Relaxed structures from a DFT study of interstitial Ru in ZrSiO4 (I41/amd)

They can include metastable forms and reference structures, such as a clean host or a free molecule. Learned potentials proposed many of the starting structures, and made any amorphous part.

A periodic cell (O168RuSi42Zr42, charge -4), relaxed in r2SCAN:
253
Lattice="-13.2452 0 5.988 -6.6226 -13.2452 0 3.3113 3.3113 14.9701" pbc="T T T"
O -4.542 -8.27 0.32
Si -3.318 -4.944 0.76
O -6.622 -10.351 1.22
Ru -1.64 0.083 1.509
O -3.317 -6.179 1.821
O -3.339 -3.749 1.847
Si -6.636 -4.97 2.241
Si -6.893 -11.579 2.327
Zr -3.455 -1.565 2.259
O -5.525 -1.686 2.648
O -7.835 -8.252 2.701
O -5.398 -8.243 2.683
O -1.235 -1.809 2.689
O -5.515 -11.627 3.338
O -7.856 -4.954 3.313
O -5.421 -4.964 3.323
Zr -9.919 -11.61 3.627
O -12.039 -11.137 3.597
O -7.815 -10.988 3.607
Zr -9.944 -4.985 3.73
Zr -3.326 -4.933 3.731
Si -6.608 -8.247 3.765
Si -6.697 -1.654 3.752
O -9.947 -9.473 4.176
O -9.937 -7.036 4.2
O -3.308 -7.043 4.175
O -9.94 -2.894 4.155
O -3.371 -2.89 4.217
O -3.415 -0.436 4.19
O -13.253 -7.03 4.805
O -6.646 -7.004 4.817
O -6.657 -2.874 4.824
O -6.61 -0.446 4.83
O -0.055 -0.429 4.812
O -13.377 -9.416 4.901
O -6.458 -9.38 4.923
Zr -13.242 -11.545 5.224
Si -9.94 -8.278 5.246
Zr -13.248 -4.976 5.239
Zr -6.633 -4.945 5.245
Si -9.907 -1.673 5.219
Zr -6.674 -11.515 5.252
Si -3.348 -1.651 5.253
O -17.754 -11.517 5.578
O -8.722 -11.672 5.747
O -15.342 -11.582 5.658
O -11.155 -4.977 5.662
O -8.716 -4.951 5.673
O -4.543 -4.972 5.682
O -2.099 -4.957 5.671
O -11.216 -11.646 5.791
O -11.161 -8.277 6.327
O -8.717 -8.278 6.324
O -15.366 -8.245 6.34
O -4.501 -8.22 6.348
O -11.101 -1.714 6.305
O -8.695 -1.658 6.298
O -2.117 -1.646 6.319
O -4.543 -1.663 6.356
Si -16.602 -11.573 6.7
Si -9.94 -4.965 6.736
Si -3.317 -4.965 6.743
Zr -13.178 -1.698 6.678
Zr -6.627 -1.627 6.744
Si -9.958 -11.623 6.766
Zr -13.269 -8.281 6.751
Zr -6.607 -8.247 6.754
O -19.432 -12.838 7.064
O -13.201 -3.793 7.134
O -13.294 -10.351 7.199
O -6.642 -10.351 7.195
O -13.265 -6.206 7.179
O -6.627 -6.163 7.174
O -6.624 -3.727 7.174
O -6.679 0.42 7.206
O -0.004 0.427 7.193
O -16.602 -10.367 7.807
O -9.935 -10.384 7.835
O -9.94 -6.185 7.808
O -3.298 -6.182 7.821
O -3.312 -3.751 7.82
O -9.937 -3.749 7.815
O -9.954 0.446 7.783
O -3.327 0.422 7.877
Si -13.3 -11.587 8.244
Zr -16.576 -8.268 8.235
Zr -9.938 -8.29 8.232
Zr -3.296 -8.281 8.247
Si -13.249 -4.975 8.235
Si -6.623 -4.944 8.242
Zr -9.953 -1.639 8.221
Si -0.023 1.656 8.243
Zr -3.326 -1.66 8.255
O -14.482 -8.271 8.678
O -12.032 -8.274 8.671
O -7.847 -8.258 8.664
O -5.4 -8.263 8.659
O -12.016 -1.687 8.678
O -7.865 -1.661 8.668
O -5.416 -1.656 8.682
O -1.234 -1.665 8.666
O -14.518 -11.578 9.321
O -12.069 -11.584 9.312
O -14.467 -4.953 9.309
O -12.033 -4.97 9.312
O -5.4 -4.951 9.308
O -7.848 -4.949 9.306
O -1.239 1.649 9.318
O 1.204 1.655 9.305
Zr -16.68 -11.583 9.702
Si -13.255 -8.269 9.737
Si -6.622 -8.272 9.733
Zr -9.945 -4.96 9.727
Zr -3.312 -4.99 9.747
Si -13.259 -1.656 9.728
Si -0.01 -1.66 9.732
Si -6.646 -1.649 9.735
Zr -3.339 1.651 9.736
O -9.945 -7.054 10.144
O -9.955 -0.428 10.147
O -16.583 -9.488 10.167
O -9.95 -9.496 10.151
O -3.3 -7.077 10.154
O -9.948 -2.869 10.156
O -3.32 -2.891 10.169
O -3.324 -0.451 10.179
O -13.254 -9.489 10.806
O -6.629 -9.51 10.768
O -13.254 -7.046 10.804
O -6.617 -7.036 10.78
O -13.23 -2.865 10.829
O -6.641 -2.864 10.808
O -6.648 -0.429 10.801
O -0.013 -0.439 10.799
Zr -13.292 -11.58 11.212
Si -16.552 -8.262 11.235
Si -9.943 -8.273 11.223
Si -3.26 -8.308 11.242
Zr -13.258 -4.951 11.234
Zr -6.642 -4.952 11.232
Si -3.323 -1.673 11.242
Si -9.953 -1.646 11.221
Zr -0.017 1.674 11.231
O -8.752 -4.935 11.626
O -4.562 1.634 11.64
O -2.119 1.648 11.642
O 2.082 1.605 11.624
O -17.799 -11.586 11.651
O -15.361 -11.592 11.653
O -11.174 -4.975 11.658
O -4.534 -4.987 11.663
O -2.094 -4.982 11.656
O -15.324 -8.281 12.301
O -11.171 -8.272 12.275
O -8.724 -8.268 12.275
O -4.507 -8.336 12.259
O -4.548 -1.666 12.303
O -2.1 -1.673 12.306
O -11.168 -1.646 12.298
O -8.732 -1.648 12.294
Zr -13.228 -8.266 12.735
Zr -6.606 -8.22 12.74
Si -9.949 -4.971 12.726
Si -3.311 -4.994 12.742
Zr -13.268 -1.631 12.716
Zr -6.637 -1.647 12.725
Zr -0.009 -1.645 12.727
Si -3.34 1.633 12.71
Si -9.958 1.651 12.716
O -13.258 -10.366 13.146
O -6.583 -10.378 13.125
O -13.263 -6.169 13.145
O -6.772 -6.08 13.065
O -6.654 0.439 13.135
O -0.057 0.438 13.128
O -13.254 -3.735 13.164
O -6.621 -3.702 13.158
O -16.579 -10.372 13.785
O -9.972 -10.386 13.759
O -9.939 -6.191 13.794
O -3.289 -6.194 13.817
O -9.946 -3.75 13.79
O -3.314 -3.746 13.784
O -9.958 0.431 13.792
O -3.335 0.414 13.779
Zr -9.875 -8.303 14.238
Si -13.243 -4.96 14.228
Si -6.644 -4.943 14.217
Zr -9.949 -1.676 14.224
Zr -3.322 -1.674 14.24
Si -6.647 1.653 14.208
Si -0.007 1.662 14.214
Zr -3.445 -8.337 14.358
O -5.529 -7.81 14.422
O -7.809 -8.36 14.564
O -12.022 -8.238 14.607
O -12.037 -1.661 14.648
O -7.858 -1.66 14.643
O -5.42 -1.647 14.646
O -1.224 -1.648 14.649
O -14.448 -8.27 14.658
O 1.237 1.491 15.234
O -14.461 -4.97 15.304
O -12.019 -4.977 15.292
O -7.857 -4.924 15.293
O -5.41 -4.941 15.269
O -5.433 1.616 15.277
O -7.871 1.653 15.268
O -1.251 1.674 15.262
Si -6.568 -8.394 15.746
Si -13.203 -8.278 15.714
Zr -9.914 -5.044 15.739
Zr -3.33 -5.021 15.721
Si -6.639 -1.67 15.72
Zr -9.955 1.647 15.704
Zr -3.349 1.682 15.701
O -16.541 -9.512 16.118
O -10.102 -9.532 16.074
O -9.75 -7.128 16.133
O -9.947 -2.901 16.136
O -3.317 -2.882 16.144
O -9.942 -0.46 16.133
O -3.333 -0.447 16.133
O -6.636 -7.002 16.735
O -13.21 -9.518 16.754
O -13.182 -7.058 16.785
O -13.252 -2.881 16.79
O -6.626 -2.883 16.794
O -6.655 -0.442 16.78
O -7.869 -9.142 16.947
Si -9.541 -8.402 17.216
Zr -13.239 -4.977 17.223
Zr -6.618 -5.029 17.23
Si -9.944 -1.683 17.206
Zr -6.645 1.654 17.198
O -11.15 -4.98 17.631
O -8.729 1.638 17.606
O -8.724 -4.96 17.666
O -4.608 1.629 17.659
O -10.986 -8.398 18.244
O -15.24 -8.307 18.214
O -11.168 -1.663 18.276
O -8.723 -1.678 18.275
Zr -13.165 -8.287 18.695
Si -9.95 -4.963 18.728
Si -9.945 1.627 18.682
O -13.201 -6.164 19.121
O -13.249 -3.738 19.141
O -6.625 2.857 19.123
O -9.892 0.39 19.73
O -9.951 2.835 19.741
Si -13.253 -4.962 20.213
O -12.035 -1.641 20.636

A periodic cell (O168RuSi42Zr42, charge -3, atomic moments summing to 0.8 μB), relaxed in r2SCAN with forces of up to 0.12 eV/Å left:
253
Lattice="-13.2452 0 5.988 -6.6226 -13.2452 0 3.3113 3.3113 14.9701" pbc="T T T"
O -4.521 -8.267 0.292
Si -3.313 -4.969 0.751
O -6.983 -12.809 1.109
O -6.657 -10.335 1.201
O -9.927 -12.806 1.812
O -3.315 -6.186 1.823
O -3.316 -3.75 1.823
Si -6.619 -4.969 2.242
Zr -3.31 -1.651 2.236
Si -6.428 -11.543 2.323
O -5.409 -8.265 2.701
O -7.848 -8.241 2.677
O -5.404 -1.652 2.669
O -1.251 -1.684 2.694
O -11.996 -11.589 3.313
O -7.773 -11.622 3.341
O -7.839 -4.965 3.314
O -5.401 -4.952 3.315
O -5.475 -11 3.601
Zr -9.878 -11.595 3.735
Zr -9.929 -4.965 3.739
Zr -3.313 -4.977 3.739
Si -6.621 -1.647 3.741
Si -6.641 -8.249 3.762
O -9.879 -2.879 4.125
O -9.913 -9.498 4.174
O -9.933 -7.062 4.172
O -3.312 -7.054 4.181
O -3.32 -2.884 4.173
O -3.316 -0.44 4.163
O -13.263 -9.501 4.802
O -13.24 -7.064 4.809
O -6.607 -7.006 4.812
O -6.615 -2.869 4.808
O -6.62 -0.432 4.815
O 0.039 -0.437 4.807
O -6.796 -9.385 4.917
Zr -13.304 -11.593 5.244
Si -9.94 -8.28 5.246
Zr -13.246 -4.981 5.243
Zr -6.62 -4.947 5.24
Si -9.916 -1.678 5.227
Si -3.315 -1.658 5.235
Zr -6.632 -11.526 5.26
O -15.409 -11.624 5.639
O -11.185 -11.591 5.667
O -8.743 -11.589 5.67
O -11.145 -4.979 5.66
O -8.711 -4.978 5.666
O -4.532 -4.964 5.668
O -2.091 -4.976 5.669
O -11.17 -8.3 6.304
O -4.536 -8.299 6.301
O -15.326 -8.245 6.305
O -8.747 -8.238 6.348
O -11.129 -1.868 6.273
O -8.683 -1.682 6.285
O -4.531 -1.658 6.31
O -2.096 -1.648 6.309
Si -9.969 -11.593 6.733
Si -16.755 -11.545 6.657
Zr -13.254 -8.292 6.734
Zr -6.643 -8.252 6.75
Si -9.932 -4.992 6.739
Si -3.311 -4.973 6.738
Zr -13.29 -1.704 6.704
Zr -6.624 -1.641 6.747
O -13.274 -3.81 7.133
O -13.279 -10.373 7.155
O -6.642 -10.355 7.19
O -13.231 -6.221 7.172
O -6.623 -6.17 7.167
O -6.61 -3.739 7.165
O -6.631 0.438 7.171
O -0.03 0.428 7.186
Ru -11.593 0.196 7.484
O -9.946 -10.375 7.811
O -16.525 -10.336 7.779
O -9.952 -6.217 7.807
O -3.317 -6.193 7.808
O -9.898 -3.81 7.84
O -3.305 -3.754 7.808
O -3.323 0.435 7.811
O -9.579 0.435 7.872
Si -13.279 -11.584 8.242
Zr -16.561 -8.31 8.239
Zr -9.943 -8.29 8.24
Zr -3.317 -8.295 8.226
Si -13.246 -4.992 8.234
Si -6.617 -4.954 8.239
Zr -3.3 -1.658 8.23
Si -0.016 1.655 8.24
Zr -9.889 -1.705 8.262
O -14.459 -8.268 8.657
O -12.025 -8.295 8.667
O -7.849 -8.267 8.672
O -5.406 -8.269 8.657
O -12.048 -1.862 8.695
O -7.785 -1.677 8.66
O -5.365 -1.657 8.671
O -1.215 -1.655 8.655
O -12.031 -11.585 9.29
O -14.464 -4.979 9.309
O -12.032 -4.979 9.315
O -7.83 -4.976 9.316
O -5.394 -4.959 9.305
O 1.209 1.648 9.303
O -1.233 1.659 9.316
O -14.452 -11.538 9.353
Zr -16.654 -11.624 9.635
Si -13.248 -8.278 9.733
Si -6.621 -8.275 9.734
Zr -9.93 -4.981 9.731
Zr -3.302 -4.981 9.737
Si -13.264 -1.677 9.74
Si -6.587 -1.659 9.737
Si 0.003 -1.646 9.725
Zr -3.332 1.65 9.73
O -3.313 -7.076 10.147
O -16.496 -9.497 10.152
O -9.928 -9.508 10.163
O -9.931 -7.069 10.16
O -9.893 -2.915 10.198
O -3.291 -2.883 10.159
O -9.955 -0.464 10.184
O -3.303 -0.44 10.157
O -13.234 -9.485 10.818
O -6.623 -9.501 10.794
O -13.245 -7.058 10.806
O -6.611 -7.055 10.803
O -13.299 -2.878 10.842
O -6.601 -2.877 10.812
O -6.603 -0.441 10.809
O -0.002 -0.426 10.795
Zr -13.282 -11.585 11.216
Si -16.549 -8.292 11.223
Si -9.922 -8.287 11.233
Si -3.315 -8.306 11.22
Zr -13.247 -4.962 11.232
Zr -6.618 -4.969 11.231
Si -9.931 -1.676 11.244
Si -3.304 -1.662 11.226
Zr -0.013 1.665 11.224
O -4.524 -4.965 11.64
O -4.545 1.65 11.646
O 2.081 1.65 11.635
O -17.8 -11.667 11.712
O -15.333 -11.618 11.671
O -11.154 -4.975 11.659
O -8.708 -4.987 11.658
O -2.082 -4.993 11.663
O -2.106 1.65 11.655
O -15.337 -8.273 12.311
O -11.145 -8.279 12.3
O -8.704 -8.282 12.305
O -4.536 -8.303 12.276
O -11.147 -1.692 12.321
O -8.707 -1.661 12.314
O -4.525 -1.661 12.296
O -2.086 -1.649 12.299
Zr -13.24 -8.279 12.723
Zr -6.587 -8.269 12.737
Si -9.93 -4.977 12.724
Si -3.313 -4.983 12.729
Zr -6.615 -1.651 12.727
Zr -13.242 -1.641 12.718
Zr 0.001 -1.642 12.723
Si -9.932 1.624 12.723
Si -3.331 1.649 12.722
O -6.645 -10.37 13.142
O -6.626 -6.169 13.141
O -0.023 0.443 13.139
O -13.248 -10.367 13.152
O -13.244 -6.184 13.151
O -13.244 -3.743 13.158
O -6.618 -3.742 13.151
O -6.625 0.43 13.157
O -16.556 -10.388 13.789
O -9.951 -10.373 13.791
O -9.933 -6.195 13.797
O -3.369 -6.186 13.802
O -9.921 -3.759 13.796
O -3.306 -3.743 13.78
O -9.913 0.418 13.82
O -3.328 0.43 13.793
Zr -9.916 -8.284 14.222
Si -13.241 -4.964 14.222
Si -6.615 -4.961 14.224
Zr -9.927 -1.666 14.23
Zr -3.307 -1.667 14.223
Si -6.627 1.655 14.219
Si -0.037 1.659 14.216
Zr -3.214 -8.315 14.314
O -14.462 -8.283 14.641
O -12.018 -8.273 14.633
O -5.419 -8.226 14.598
O -7.836 -1.665 14.649
O -5.4 -1.66 14.645
O -1.222 -1.638 14.649
O -7.839 -8.272 14.663
O -12.019 -1.652 14.651
O -14.461 -4.967 15.29
O -12.014 -4.96 15.283
O -7.835 -4.97 15.293
O -5.405 -4.945 15.301
O 1.16 1.636 15.293
O -7.845 1.66 15.29
O -5.408 1.653 15.29
O -1.26 1.658 15.281
Si -13.236 -8.28 15.707
Si -6.591 -8.27 15.712
Zr -9.918 -4.971 15.714
Zr -3.301 -4.999 15.714
Si -6.617 -1.657 15.719
Zr -9.939 1.645 15.706
Zr -3.325 1.656 15.719
O -16.581 -9.514 16.111
O -9.926 -9.494 16.137
O -9.922 -7.058 16.142
O -9.914 -2.879 16.137
O -3.302 -2.872 16.138
O -9.939 -0.446 16.148
O -3.317 -0.435 16.144
O -13.221 -9.506 16.761
O -6.588 -7.056 16.796
O -13.23 -7.045 16.759
O -13.246 -2.862 16.784
O -6.62 -2.873 16.794
O -6.623 -0.432 16.778
Si -9.901 -8.278 17.218
Zr -6.607 -4.97 17.22
Zr -13.223 -4.944 17.203
Si -9.929 -1.665 17.217
Zr -6.628 1.669 17.215
O -8.694 -4.978 17.645
O -11.116 -4.92 17.602
O -8.722 1.622 17.618
O -4.53 1.671 17.639
O -15.315 -8.352 18.22
O -11.128 -8.276 18.279
O -11.157 -1.677 18.277
O -8.71 -1.664 18.286
Zr -13.239 -8.217 18.688
Si -9.923 -4.968 18.705
Si -9.94 1.634 18.693
O -13.066 -6.077 19.034
O -13.261 -3.701 19.139
O -6.664 2.874 19.142
O -9.977 0.395 19.741
O -9.917 2.847 19.753
Si -13.222 -4.943 20.191
O -14.394 -7.691 20.346
O -12.033 -1.664 20.629

A periodic cell (O168RuSi42Zr42, charge -1, atomic moments summing to 0.9 μB), relaxed in r2SCAN:
253
Lattice="-13.2452 0 5.988 -6.6226 -13.2452 0 3.3113 3.3113 14.9701" pbc="T T T"
O -4.521 -8.274 0.287
Si -3.307 -4.965 0.75
O -6.898 -12.785 1.192
O -6.663 -10.332 1.153
O -9.933 -12.805 1.816
O -3.309 -6.186 1.817
O -3.31 -3.747 1.825
Si -6.617 -4.958 2.245
Zr -3.323 -1.653 2.247
Si -6.672 -11.511 2.263
O -7.835 -8.263 2.671
O -5.4 -8.279 2.662
O -1.238 -1.685 2.682
O -5.409 -1.646 2.672
O -12.028 -11.589 3.317
O -7.877 -11.537 3.347
O -7.836 -4.96 3.317
O -5.398 -4.96 3.316
O -5.47 -11.426 3.395
Si -6.615 -8.266 3.741
Zr -9.925 -4.955 3.744
Zr -3.308 -4.976 3.737
Si -6.625 -1.648 3.748
Zr -9.957 -11.585 3.755
O -9.931 -9.492 4.168
O -9.929 -7.051 4.172
O -3.309 -7.061 4.165
O -9.909 -2.864 4.152
O -3.314 -2.88 4.172
O -3.316 -0.438 4.165
O -13.256 -9.497 4.806
O -6.644 -9.465 4.839
O -13.233 -7.06 4.811
O -6.607 -7.042 4.809
O -6.614 -2.872 4.813
O -6.627 -0.433 4.824
O 0.018 -0.444 4.791
Zr -13.309 -11.592 5.248
Si -9.932 -8.274 5.24
Zr -13.244 -4.981 5.238
Zr -6.615 -4.959 5.24
Si -9.92 -1.652 5.241
Si -3.311 -1.657 5.238
Zr -6.632 -11.575 5.252
O -15.397 -11.602 5.633
O -11.18 -11.588 5.671
O -8.734 -11.595 5.671
O -11.148 -4.96 5.669
O -8.709 -4.973 5.662
O -4.526 -4.969 5.663
O -2.086 -4.975 5.663
O -15.324 -8.251 6.306
O -11.153 -8.288 6.309
O -8.715 -8.273 6.315
O -4.525 -8.284 6.305
O -11.158 -1.77 6.295
O -8.697 -1.686 6.308
O -4.527 -1.657 6.313
O -2.088 -1.647 6.309
Si -16.71 -11.552 6.666
Si -9.956 -11.594 6.737
Zr -13.242 -8.288 6.734
Zr -6.623 -8.272 6.734
Si -9.925 -4.984 6.739
Si -3.306 -4.969 6.733
Zr -13.287 -1.723 6.726
Zr -6.615 -1.65 6.745
O -13.278 -3.794 7.14
O -13.26 -10.373 7.156
O -6.627 -10.367 7.166
O -13.229 -6.21 7.166
O -6.621 -6.185 7.16
O -6.607 -3.75 7.158
O -6.617 0.435 7.179
O -0.005 0.431 7.164
Ru -11.459 0.184 7.565
O -16.508 -10.351 7.798
O -9.935 -10.374 7.81
O -9.936 -6.213 7.801
O -3.308 -6.189 7.804
O -9.899 -3.794 7.836
O -3.299 -3.748 7.804
O -3.312 0.434 7.811
O -9.459 0.433 7.906
Si -13.238 -11.583 8.241
Zr -16.548 -8.305 8.227
Zr -9.93 -8.29 8.232
Zr -3.313 -8.285 8.217
Si -13.242 -4.99 8.236
Si -6.614 -4.966 8.233
Zr -3.292 -1.653 8.229
Si 0 1.654 8.232
Zr -9.852 -1.704 8.298
O -5.405 -8.274 8.648
O -14.453 -8.277 8.661
O -12.016 -8.293 8.661
O -7.84 -8.276 8.662
O -12.046 -1.85 8.684
O -7.771 -1.708 8.672
O -5.355 -1.655 8.672
O -1.205 -1.647 8.655
O -11.999 -11.587 9.296
O -14.46 -4.978 9.309
O -12.022 -4.969 9.308
O -7.828 -4.977 9.313
O -5.392 -4.963 9.3
O -1.216 1.659 9.307
O 1.222 1.653 9.301
O -14.403 -11.518 9.367
Zr -16.52 -11.615 9.685
Si -13.235 -8.28 9.732
Si -6.617 -8.275 9.729
Zr -9.924 -4.985 9.732
Zr -3.301 -4.969 9.725
Si -13.264 -1.698 9.742
Si -6.568 -1.664 9.747
Si 0.011 -1.64 9.73
Zr -3.306 1.653 9.731
O -16.538 -9.505 10.15
O -3.324 -7.061 10.142
O -9.921 -9.503 10.16
O -9.928 -7.066 10.155
O -9.887 -2.911 10.2
O -3.287 -2.874 10.156
O -9.916 -0.463 10.203
O -3.292 -0.433 10.157
O -13.219 -9.485 10.82
O -6.613 -9.495 10.799
O -13.236 -7.057 10.801
O -6.606 -7.056 10.803
O -13.288 -2.888 10.843
O -6.584 -2.878 10.822
O -6.597 -0.438 10.809
O 0.009 -0.419 10.799
Zr -13.239 -11.582 11.233
Si -16.55 -8.288 11.217
Si -9.922 -8.282 11.23
Si -3.326 -8.29 11.204
Zr -13.241 -4.972 11.235
Zr -6.615 -4.967 11.228
Si -3.296 -1.653 11.227
Zr 0.002 1.668 11.228
Si -9.918 -1.68 11.259
O -4.524 -4.945 11.632
O -17.786 -11.618 11.662
O -15.328 -11.604 11.655
O -11.149 -4.972 11.657
O -8.704 -4.983 11.658
O -2.082 -4.972 11.652
O -4.524 1.657 11.651
O -2.085 1.662 11.657
O 2.09 1.677 11.654
O -15.331 -8.279 12.293
O -11.143 -8.275 12.3
O -8.704 -8.276 12.302
O -4.527 -8.285 12.296
O -11.146 -1.689 12.318
O -8.698 -1.669 12.329
O -4.516 -1.65 12.3
O -2.08 -1.642 12.301
Zr -13.238 -8.277 12.722
Zr -6.607 -8.268 12.735
Si -9.926 -4.97 12.726
Si -3.313 -4.954 12.712
Zr -13.239 -1.656 12.726
Zr -6.607 -1.651 12.735
Zr 0.006 -1.638 12.723
Si -9.936 1.64 12.712
Si -3.308 1.66 12.725
O -13.241 -6.185 13.15
O -6.616 -6.173 13.145
O -0.01 0.449 13.145
O -13.242 -10.367 13.155
O -6.629 -10.362 13.153
O -13.239 -3.746 13.158
O -6.614 -3.74 13.153
O -6.617 0.436 13.157
O -16.553 -10.38 13.783
O -9.936 -10.364 13.795
O -9.929 -6.187 13.799
O -3.365 -6.167 13.78
O -9.919 -3.751 13.799
O -3.301 -3.73 13.783
O -9.925 0.428 13.8
O -3.312 0.442 13.797
Zr -9.926 -8.274 14.22
Zr -3.258 -8.264 14.212
Si -13.239 -4.967 14.224
Si -6.612 -4.958 14.224
Zr -9.921 -1.658 14.233
Zr -3.3 -1.644 14.221
Si -6.622 1.657 14.225
Si -0.02 1.662 14.221
O -14.467 -8.279 14.636
O -12.023 -8.272 14.636
O -5.411 -8.241 14.621
O -5.392 -1.649 14.65
O -1.217 -1.634 14.65
O -7.842 -8.272 14.653
O -7.83 -1.65 14.657
O -12.014 -1.647 14.651
O -14.461 -4.963 15.29
O -12.013 -4.96 15.287
O -7.832 -4.964 15.294
O -5.398 -4.944 15.299
O 1.19 1.641 15.296
O -7.844 1.659 15.293
O -5.403 1.659 15.296
O -1.239 1.663 15.292
Si -13.245 -8.275 15.707
Si -6.61 -8.269 15.715
Zr -9.919 -4.962 15.717
Zr -3.3 -4.949 15.7
Si -6.61 -1.646 15.726
Zr -9.934 1.655 15.709
Zr -3.321 1.664 15.721
O -16.588 -9.502 16.111
O -9.935 -9.49 16.139
O -9.93 -7.052 16.142
O -9.911 -2.866 16.14
O -3.303 -2.862 16.139
O -3.312 -0.424 16.147
O -9.932 -0.43 16.15
O -13.238 -9.499 16.767
O -6.621 -7.051 16.791
O -13.244 -7.042 16.762
O -13.239 -2.857 16.788
O -6.611 -2.865 16.798
O -6.615 -0.424 16.792
Si -9.929 -8.272 17.213
Zr -6.608 -4.963 17.219
Zr -13.221 -4.94 17.203
Si -9.924 -1.652 17.218
Zr -6.628 1.677 17.225
O -8.694 -4.971 17.642
O -11.118 -4.92 17.609
O -8.72 1.655 17.636
O -4.533 1.672 17.645
O -15.341 -8.326 18.231
O -11.148 -8.27 18.28
O -11.147 -1.661 18.284
O -8.706 -1.651 18.291
Zr -13.247 -8.214 18.686
Si -9.921 -4.965 18.706
Si -9.933 1.663 18.714
O -13.096 -6.087 19.044
O -13.253 -3.698 19.141
O -6.657 2.892 19.152
O -9.963 0.425 19.768
O -9.911 2.87 19.802
Si -13.219 -4.94 20.189
O -14.422 -7.758 20.375
O -12.024 -1.655 20.63
